## NbTaTi2HfC5 (Cm, #8), Cu at infinite dilution
r2SCAN results
heat of solution of Cu: 2.95 eV
heat of solution of Cu at saturation: 2.95 eV
change of volume by one atom of Cu: 8.8 Å³

## lithium indium selenide LiInSe2 (R-3m, #166)
r²SCAN+rVV10 results
calculated least direct gap: 1.50 eV
measured: LiInSe2 (Pna21): band gap = 2.83 eV (300 K, UV-vis-NIR transmission)

## SrAl2S4 (Fddd)
r²SCAN+U, at the ground state's structure results
estimated depth of Ce³⁺'s 5d level below the conduction band: 1.70 eV

## Y3Cu5 intermetallic (Cmcm, #63)
r2SCAN results
density: 6.47 g/cm³
energy above competing phases: 6 meV/atom
cohesive energy: 4.22 eV/atom
states at Fermi level: 0.62 per eV per atom

## Hf24PbSi7O64 (P-42m, #111)
HSE06 results
calculated band gap: 4.8 eV

## platinum boride Pt2B (P-3m1, #164)
r²SCAN+rVV10 results
net moment: 0.0 μB per atom

## potassium indium telluride KInTe2 (I4/mcm, #140)
DD-r²SCANH with spin-orbit coupling results
calculated band gap: 1.9 eV

## CaAs2O6 (P63/mcm, #193)
PBEsol with ACBN0's U's results
calculated band gap by ACBN0: 5.76 eV